Simulation summary

Q: What does r2SCAN give for L21 GaFe2Ti (remark: doubtful)?
A: The magnetic moment per atom is 0.92 μ_B/atom.

Task: estimate the PBEsol result for EuC2 in I4/mmm.
Answer: magnetic moment per atom 2.24 μ_B/atom
Experiment gives EuC2 (C2/c) a saturation moment per atom of 2.233 μB (ceramic, 2.5 K, vibrating sample magnetometry up to 14 T).